First-principles data

Task: estimate the optB88-vdW result for TiNbSi₂ in Immm, No. 71 (-3.6% uniaxial strain along [010]).
Answer: DOS near E_F (about ±0.2 eV) 0.555 states/eV per atom and average Fermi velocity 5.075 10⁵ m/s

Q: What does SevenNet-l3i5 (machine-learned potential) give for Sr₂TiNbO₆ in P4/mmm, No. 123?
A: The cell volume per atom is 13.0 Å³ per atom.

Task: estimate the r2SCAN+rVV10 result for MgSn₃O₄ in P4mm, No. 99.
Answer: formation energy from the elements -1.68 eV/atom

Task: estimate the PET-OMat-S (machine-learned potential) result for ferruccite (NaBF4) in Cmcm (+2% biaxial strain in the (001) plane).
Answer: cell volume per atom 13.1 Å³ per atom
Experimentally, unstrained NaBF4 (Cmcm) has a volume of 12.11 Å³/atom (diffraction).

Q: What does GGA-PBEsol give for ordered Ti₂In₀.₅Al₀.₅C in P6̄m2, No. 187 (-1.5% biaxial strain in the (0001) plane)?
A: The calculated VBM–CBM gap is 0.00 eV.

Q: What does WC give for MgS₃ in P4̄2₁m, No. 113?
A: The softest optical mode frequency at q = 0 (negative if unstable) is 47.94 1/cm.

Task: estimate the revPBE result for TiTaSi₂ in P6̄m2, No. 187.
Answer: DOS near E_F (about ±0.2 eV) 0.416 states/eV per atom and average Fermi velocity 6.636 10⁵ m/s

Q: What does rev-vdW-DF2 give for MnCl₂ in C2/m, No. 12 (-3% biaxial strain in the (001) plane)?
A: The largest on-site spin moment is 4.377 Bohr magnetons, the energy relative to the unstrained structure is 10.64 meV per atom and the direction-averaged in-plane stress σ_ip (positive for tension) is -2.448 GPa.